Calculated properties

Crystal, Space group, Theory, Remark, Result, lab value
orthorhombic strontium vanadium oxide (SrV2O5), Pmmn, HSE06 hybrid DFT, without scattering by spins, "lattice thermal conductivity κa at 300 K (Boltzmann transport, HSE06 hybrid functional) 8.65 W/(m K); HSE06-BTE κl ∥ b at 300 K 6.47 W/(m K); HSE06 lattice thermal conductivity κ_lat in the c direction at 300 K from the phonon Boltzmann equation 4.08 W/(m K); directionally averaged lattice thermal conductivity κL of the isotopically pure crystal at 300 K from the HSE06 phonon BTE 6.43 W/(m K); lattice thermal conductivity along the most conductive direction at 300 K from the Boltzmann transport equation with HSE06 8.65 W/(m K)", -
Fe5Co, Cmmm, r2SCAN meta-GGA, -, calculated energy gap 0.0 eV, -
NaAlTe2, I4/mcm, "PBEsol, on the structure from B3LYP, of the electrons alone, at long wavelengths", -, n (PBEsol) 2.649; birefringence at the GGA-PBEsol level 0.290, -
triclinic MnC6H2O4N2·2H2O(100) slab, P-1, r2SCAN meta-GGA, -, ionization potential (IP) 4.5 eV, -
monoclinic mercury indium telluride (HgIn4Te3), P2/c, r²SCAN+rVV10, -, net spin moment 0.0 μB/atom, -
hexagonal SrScSi4N7, P63mc, HSE06 hybrid DFT, -, calculated energy gap 4.3 eV, -
tetragonal intermetallic TcZnSn4, I4/mcm, r2SCAN meta-GGA, -, hyperbolic window width ΔE 0.00 eV; metric chroma (C*) 2; lightness L* 79.7; colour coordinate a* -2; CIE b* 1; minimum plasma energy over polarizations 1.87 eV, -
monoclinic lutetium vanadium oxide (Lu2V2O7), C2/m, r2SCAN meta-GGA, -, atomic volume 14 Å3/atom, -
tetragonal Th5BS4, I4/m, r2SCAN meta-GGA, -, "vF (rms) 5.59 10⁵ m/s; ωp,a 3.64 eV; Drude plasma frequency for E ∥ b 3.64 eV; plasma energy along the c direction 5.01 eV", -
tetragonal holmium titanium germanide (HoTiGe), P4/nmm, r2SCAN meta-GGA, -, atomic volume 21 Å3/atom, volume = 20.34 Å³/atom (diffraction)
tetragonal thallium magnesium fluoride (Tl2MgF4), I4/mmm, r2SCAN meta-GGA, -, formation energy from the elements -2.7 eV/atom, -
orthorhombic zinc tin oxide (Zn3Sn2O7), Cmc21, Boltzmann equation in r²SCAN, -, "wave-like tunneling fraction of the lattice thermal conductivity at 300 K from the Boltzmann transport equation with r2SCAN 10.11 %; κL,max/κL,min at 300 K (r2SCAN, BTE) 1.04; minimum principal component of κph(300 K) from the BTE at the r²SCAN level 5.84 W/(m K); r2SCAN average phonon linewidth-to-frequency ratio at 300 K 2.1 %; average lattice thermal conductivity at 300 K (r2SCAN) 5.99 W/(m K)", -
Ag2HgGeTe2S2, C2, the Bethe-Salpeter equation for an X-ray absorption spectrum (on r²SCAN's bands), -, BSE absorption cross-section at the first S K-edge peak 0.18 Mb, -
tetragonal BeZnSi2As4, I-42m, HSE06 hybrid DFT, -, calculated energy gap 1.1 eV, -
hexagonal strontium palladium arsenide (SrPdAs), P63/mmc, r2SCAN meta-GGA, -, frequency of the highest optical mode at q = 0 neglecting LO–TO splitting 222 1/cm; minimum optical vibrational frequency 62 1/cm; vibrational frequency of strontium moving in phase with its own copies 95.6 1/cm, -
trigonal Ca2GeO4(10-10) slab, P-3m1, r2SCAN meta-GGA, -, surface energy per unit area 1.1 J/m2, -